DFT results

Ni4PdO5 (R-3m) was studied in r2SCAN+U, where its heat of formation equals -1.0 eV atom⁻¹.
Within r2SCAN, Cs2PtP6 (No. 162) is found to have a heat of formation of -0.5 eV atom⁻¹.
LiScPN3 (No. 9) was studied in HSE06, where its heat of formation equals -1.2 eV atom⁻¹.
Ta2Ni3Ir2Pt (No. 11) was studied in r2SCAN, where its heat of formation equals -0.6 eV atom⁻¹.
EuNbO3 (No. 221) was studied in r2SCAN, where its heat of formation equals -3.0 eV atom⁻¹.
LiScGe2O6 (R3) was studied in r2SCAN, where its heat of formation equals -2.4 eV atom⁻¹.
IrAsS (No. 29) was studied in r2SCAN, where its heat of formation equals -0.7 eV atom⁻¹.
CaAlF5 (No. 20) was studied in r2SCAN, where its heat of formation equals -4.0 eV atom⁻¹.
Within r2SCAN, Ir2AsPS2 (No. 4) is found to have a heat of formation of -0.8 eV atom⁻¹.
PbCu5O6 (No. 74) was studied in r2SCAN, where its heat of formation equals -0.8 eV atom⁻¹.
Tl2HfBr6 (No. 14) (NM calculation) was studied in PBE, where its heat of formation equals -1.2 eV atom⁻¹.
NaUOsO6 (No. 7) was studied in r2SCAN+U, where its heat of formation equals -2.2 eV atom⁻¹.
Co3TiSe4 (No. 81) was studied in r2SCAN+rVV10, where its heat of formation equals -0.5 eV atom⁻¹.
Within r2SCAN, Ni3ZnAl2 (No. 164) (NM calculation) is found to have a heat of formation of -0.5 eV atom⁻¹.
rhombohedral KNbO3 (No. 160) was studied in r2SCAN, where its heat of formation equals -2.8 eV atom⁻¹. As measured, KNbO3 (orthorhombic perovskite, Amm2) has a formation enthalpy of -1336 kJ/mol (powder, 298 K, oxide melt solution calorimetry with thermochemical cycle).
Within r2SCAN+U, KFe7O11 (No. 166) is found to have a heat of formation of -1.7 eV atom⁻¹.